Hf2AgS4 (Fd-3m) was studied in DFT (LDA) (remark: doubtful: it includes the strain energy of another functional's geometry), where its formation energy per atom equals -1.38 eV atom⁻¹.
WIr2In(110) (P4/mmm) (8.1 Å film) was studied in DFT (LDA) (remark: doubtful: it includes the strain energy of another functional's geometry), where its surface energy σ equals 2.84 J m⁻².
Within DFT (r2SCAN), a (11-20) surface slab of ZrAuGa (about 9 Å thick) is found to have an electronic density of states near the Fermi level (within about 0.2 eV) of 0.778 states/eV per atom.
Experimentally, AgMnO4 (P21/c) has a volume of 13.95 Å³/atom (diffraction). Within DFT-PBEsol, silver permanganate (P21/c) is found to have a volume per atom of 13.4 Å3/atom.
Within DFT (r2SCAN), Y4GaAu3 (Cm) is found to have a calculated band gap E_g of 0.00 eV.
Within RS-DDH, K3CaHP2O8 (C2/m) is found to have a calculated max. energy gap near E_F of 9.030 eV and a calculated energy separation between the highest filled and lowest empty states of 9.030 eV.
Within SOGGA, Zr6FeNi (Fmmm) is found to have an electronic density of states near the Fermi level (within about 0.4 eV) of 1.068 states/eV per atom, a spin polarisation near the Fermi level of -2.78 % and a maximum site-projected spin moment of 0.507 μB.
ScHfCuGa (F-43m) was studied in r2SCAN+D3(BJ)-ATM, where its electronic density of states near the Fermi level (within about 0.4 eV) equals 0.569 states/eV per atom, its spin polarisation near the Fermi level equals 2.41 % and its maximum site-projected spin moment equals 0.302 μB.
In experiments on AgAlO2 (R-3m), the band gap is 3.2 eV (3-layer polytype, powder, diffuse reflectance). 3R-silver aluminate was studied in r2SCAN+rVV10, where its calculated band gap E_g equals 1.84 eV.
Within OFR2, Hf5Al11 (P4mm) is found to have an electronic density of states near the Fermi level (within about 0.4 eV) of 0.374 states/eV per atom.
Pt3TeS5 (Cm) was studied in rVV10, where its frequency of the lowest Γ-point optical mode (negative values denote imaginary frequencies) equals 55.94 cm-1.
Within DFT-PBEsol, the (110) surface of Nb3Ru4Al (P4/mmm) (10.8 Å film) is found to have a work function φ of 4.45 eV.